DFT results

crystal	space group	case	experiment	functional	remark	highest Γ-point phonon frequency [cm-1]
GaAl4Sb3As2	R3m	-	-	MACE-MPA-0 (machine-learned potential)	without LO-TO splitting	329
tungsten thiotetrachloride (WSCl4)	P-1	-	-	HSE06+D3(BJ)	without LO-TO splitting	593
titanium platinum phosphide TiPt5P	P4/mmm	+0.75% shear strain between [110] and [001]	-	r2SCAN	without LO-TO splitting	345
HfNiCu	I4mm	-	-	PBEsol	without LO-TO splitting	218
Mg2GaBiO6	R3	-3% biaxial strain in the (10-10) plane	-	PBEsol	without LO-TO splitting	651
calcium lanthanum silver sulfide CaLaAgS3	P21/m	-	-	r2SCAN	without LO-TO splitting	288
Sc-Sn compound Sc3Sn	P63/mmc	on the lattice of Ti3Sn	-	CHGNet 0.3.0 (machine-learned potential)	without LO-TO splitting	290
cadmium mercury sulfide Cd5Hg3S8	P3m1	-	-	PET-OMat-S (machine-learned potential)	without LO-TO splitting	278
calcium nickel phosphide CaNi2P2	I4/mmm	-	-	r2SCAN	without LO-TO splitting	356
Ba6ZrSe5S3	Fmm2	-	-	r2SCAN	without LO-TO splitting	257
calcium gallium oxide Ca3GaO	Pm-3m	-0.8% biaxial strain in the (001) plane	-	MACE-MPA-0 (machine-learned potential)	without LO-TO splitting	277
strontium zinc oxide (SrZnO2)	R-3m	-	-	r2SCAN	without LO-TO splitting	769
magnesium copper zinc selenide MgCuZn2Se4	I-42m	-	-	r2SCAN	without LO-TO splitting	282
Ag-Zn compound Ag2Zn	I4/mmm	-1.2% biaxial strain in the (100) plane	-	MACE-MPA-0 (machine-learned potential)	without LO-TO splitting	153
anatase titanium dioxide	-	-0.8% biaxial strain in the (001) plane	unstrained TiO2 (anatase, I41/amd): highest zone-centre phonon = 639 cm⁻¹ (powder, Raman)	PBEsol	without LO-TO splitting	641
magnesium cadmium tin sulfide Mg2CdSnS4	R3m	-	-	r2SCAN	without LO-TO splitting	350
Ta-Cu compound TaCu3	Pm-3m	-	-	EAM (force field)	without LO-TO splitting	273
iron nickel selenide FeNi2Se4	C2/m	-	-	PBEsol	doubtful: it relaxed to a cell whose proportions differ from the given one's by over 8%; without LO-TO splitting	242
Ag2PbS2Te	Imm2	-	-	PET-OMat-S (machine-learned potential)	without LO-TO splitting	260
lithium copper bismuth sulfide LiCu2BiS4	I-42m	+0.75% biaxial strain in the (001) plane	-	PET-MAD-S 1.6 (machine-learned potential)	without LO-TO splitting	378
Pb2TiNbO6	P4/mmm	-	-	HSE06	without LO-TO splitting	610
Sc2SbTe	P4/mmm	-	-	PBEsol	without LO-TO splitting	224
1T-chromium ditelluride	-	-	-	r²SCAN+rVV10	without LO-TO splitting	230
Zr2GaN	R-3m	-	-	PET-OMat-S (machine-learned potential)	without LO-TO splitting	502